Formula & Symmetry & System & measured & Method & Remark & Result \\
\hline
monoclinic Hf$_{6}$C$_{5}$ & C2/m & - & - & DFT-PBE & - & heat of formation -0.98 eV/atom \\
orthorhombic Al$_{3}$N$_{2}$P & Imm2 & (100) face, thickness t = 5.0 Å & - & DFT-PBE & - & ionisation energy 5.21 eV \\
orthorhombic TaWMo$_{2}$Se$_{8}$ & Pmm2 & neutral Mo vacancy (site 2 of 2), supercell size: 24 atoms & - & DFT (LDA) & - & DOS within ~0.4 eV of E$_{F}$ 0.615 states/eV per atom \\
orthorhombic Li$_{2}$VAlO$_{4}$ & Pmmn & - & - & r2SCAN+rVV10 & - & highest spin magnetic moment among all atomic sites 1.443 μ_B \\
alpha-tin monoxide & P4/nmm & nanosheet, 1L nanosheet & SnO (P4/nmm): electron affinity 3.8 eV (printed film about 4 nm thick, UPS) & DFT (LDA) & - & electron affinity χ 2.73 eV \\
tetragonal CsFe$_{2}$SiAs & I4mm & - & - & DFT-PBEsol & - & DOS within ~0.2 eV of E$_{F}$ 0.843 states/eV per atom; spin polarization near E$_{F}$ -67.17 %; highest spin magnetic moment among all atomic sites 1.338 μ_B \\
monoclinic LaScY$_{2}$O$_{6}$ & Cm & - & - & MACE-MPA-0+D3(BJ) (machine-learned potential) & doubtful: the cell and its end members may not have kept one structure & energy of mixing ΔE$_{mix}$ (reference states: LaYO$_{3}$ and ScYO$_{3}$, both in space group C2/m) 29.75 meV/atom \\
zinc-blende indium antimonide & - & (110) face, thickness t = 9.2 Å & electron affinity 4.59 eV (single crystal, (110) face, photoelectric threshold minus gap) & DFT-PBEsol & - & electron affinity χ 3.88 eV \\
hexagonal ordered GaTe$_{0.5}$Se$_{0.5}$ & P6$_{3}$mc & - & - & r2SCAN+D3(BJ) & - & volume 27.5 Å^3/atom \\
Ag2AlGaTe4 & I-4 & - & - & DFT-PBE & - & K$_{0}$ 42 GPa \\
CuAl2-type Zr$_{2}$Ni & - & (101) face, thickness t = 4.1 Å & - & DFT-r2SCAN & - & DOS within ~0.2 eV of E$_{F}$ 1.143 states/eV per atom \\
tetragonal Ti$_{4}$Ru$_{5}$Ni & P4/mmm & Fe substitutional on Ru (next to 4 Ni, 6 Ru and 4 Ti), dopant: Fe, 20% & - & DFT-PBE & - & DOS within ~0.4 eV of E$_{F}$ 0.638 states/eV per atom; spin polarization near E$_{F}$ -30.91 %; net μ$_{spin}$ per cell 2.668 μ_B; highest spin magnetic moment among all atomic sites 2.218 μ_B \\
monoclinic Hf$_{3}$Se$_{5}$Te & Cm & - & - & PBE+D3(BJ) & - & heat of formation -1.24 eV/atom \\
monoclinic HfGeSi$_{4}$N$_{8}$ & Pm & - & - & DFT-PBEsol & - & energy of mixing ΔE$_{mix}$ (reference states: GeSi$_{2}$N$_{4}$ and HfSi$_{2}$N$_{4}$, both in space group Pm) 18.49 meV/atom \\
hexagonal Cs$_{2}$GeCS & P$\bar{6}$m2 & Sb substitutional on Ge, substitution level 1/7 & - & DFT-PBEsol & - & unit-cell edge length a 3.636 angstrom; c-axis lattice parameter 11.88 angstrom; mean dopant–neighbour distance over the 3 closest atoms 2.452 angstrom; relative variation of the volume per atom 2.953 % \\
Heusler LiPd$_{2}$Ge & Fm$\bar{3}$m & - & a = 6.008 Å (Heusler L21, 300 K, powder XRD) & DFT-r2SCAN & - & unit-cell edge length a 6.026 angstrom \\